Calculated properties

With DD-r²SCANH, we obtain for YGaO2Se [#99] a calculated smallest direct gap of 2.933 eV.
Calculations on antimony tribromide [#2] with PBEsol+D3(BJ) (remark: doubtful) yield a calculated smallest direct gap of 1.974 eV.
With DD-RSH-CAM, we obtain for dry ice (carbon dioxide) a calculated smallest direct gap of 12.67 eV.
With r²SCAN, we obtain for zinc peroxide [#205] (-4.5% (001) biaxial strain) a calculated smallest direct gap of 2.885 eV.
Calculations on the scandium thallium tin bromide ScTlSnBr6 [#149] (under uniaxial strain of +0.75% in the [1-100] direction) with SCAN0 yield a calculated smallest direct gap of 4.592 eV.
Calculations on HfRuI6 [P-31m] (+1.5% biaxial strain in the (0001) plane) with LDA+SOC yield a calculated smallest direct gap of 1.041 eV.
In the lab, unstrained TeO2 (alpha-TeO2 (paratellurite), P41212) shows a smallest direct gap of 3.79 eV (powder, diffuse reflectance spectroscopy). Calculations on tellurium dioxide [#43] (under +3% shear between [100] and [010]) with r²SCANh yield a calculated smallest direct gap of 5.097 eV.
With HSE06, we obtain for Li2Ca2BrCl5 [#1] a calculated smallest direct gap of 6.559 eV.
Calculations on CdGaAlSe3Te [#1] with HSE06 yield a calculated smallest direct gap of 2.517 eV.
With PBEsol, we obtain for the scandium aluminum nitride Sc2AlN3 [#139] ([001] axis strained by +2.25%, remaining dimensions unchanged) a calculated smallest direct gap of 0.329 eV.
Calculations on LaHf2NbO8 [I-4] with PBEsol yield a calculated smallest direct gap of 3.498 eV.
With HSE06, we obtain for SnGeSeTe [#160] (-1.5% (0001) biaxial strain) a calculated smallest direct gap of 0.709 eV.
With HSE06, we obtain for BeZnHg4Se4Te2 [#8] (P = 4 GPa) a calculated smallest direct gap of 0.661 eV.
Calculations on LiIn2SbTe2 [I-4m2] (+1.5% biaxial strain in the (110) plane, other dimensions held) with HSE06 yield a calculated smallest direct gap of 1.019 eV, an energy relative to the unstrained cell of 2.999 meV/atom and a mean in-plane stress, positive in tension of 0.919 GPa.
With r²SCAN0, we obtain for NaLi2AsBr6 [R-3] a calculated smallest direct gap of 4.837 eV.
Calculations on Cd4S3Te [Cm] (-1.5% uniaxial strain along [100], other dimensions held) with HSEsol+SOC yield a calculated smallest direct gap of 1.192 eV, an energy relative to the unstrained cell of 1.549 meV/atom and a uniaxial stress, positive in tension of -1.253 GPa.
Calculations on KSnH [P21/m] with rSCAN yield a calculated smallest direct gap of 0.632 eV.
With PBE0, we obtain for the scandium titanium oxide Sc2Ti2O7 [#12] a calculated smallest direct gap of 6.333 eV.
Experimentally, MoTe2 (P63/mmc) has a smallest direct gap of 1.03 eV (room-temperature photoluminescence). With HSE06, we obtain for MoTe2 [P-6m2] a calculated smallest direct gap of 1.495 eV.
With DSH, we obtain for SrAs2O6 [C2/m] a calculated smallest direct gap of 6.123 eV.
With M06-SX, we obtain for HgCd3Se3Te [#156] (fixed HgZn3Se3Te cell) a calculated smallest direct gap of 0.774 eV.
With N12-SX, we obtain for Ge3Si [#156] (+1% (0001) biaxial strain) a calculated smallest direct gap of 0.617 eV.
Calculations on Ba2PbGeO6 [#4] with HSE06 yield a calculated smallest direct gap of 3.312 eV.
Calculations on indium(I) chloride [#63] with HSE06 yield a calculated smallest direct gap of 1.857 eV.
Calculations on Zn6S2TeSe3 [P1] (+1.5% uniaxial strain along [001]) with HSE06 yield a calculated smallest direct gap of 2.395 eV.
Calculations on K2LiI2Br [#71] with HSE06 yield a calculated smallest direct gap of 5.091 eV.
Calculations on InSb3P2As2 [#8] with r²SCAN (remark: doubtful: it relaxed to a cell whose proportions differ from the given one's by over 8%) yield a calculated smallest direct gap of 0.322 eV.
With r²SCANh, we obtain for ScAuSe2 [P-3m1] a calculated smallest direct gap of 1.447 eV.
Calculations on AgGa2AsTe2 [#119] with sX-LDA yield a calculated smallest direct gap of 0.440 eV.
With DD-r²SCANH, we obtain for the potassium lead zinc fluoride K2PbZnF6 [#225] a calculated smallest direct gap of 8.450 eV.
Calculations on Ac2SeSBr2 [#115] (+1.5% (001) biaxial strain) with PBEsol+SOC yield a calculated smallest direct gap of 3.015 eV.
With HSE06, we obtain for Mg3Ga2O6 [R3m] a calculated smallest direct gap of 4.399 eV.